How well do first-principles methods describe Sr3Sb4S9 (Pna21)?

### Volume
| source | value | notes |
|---|---|---|
| experiment | 25.43 Å³/atom | diffraction |
| r2SCAN+rVV10 | 25.04 Å³/atom | calculated |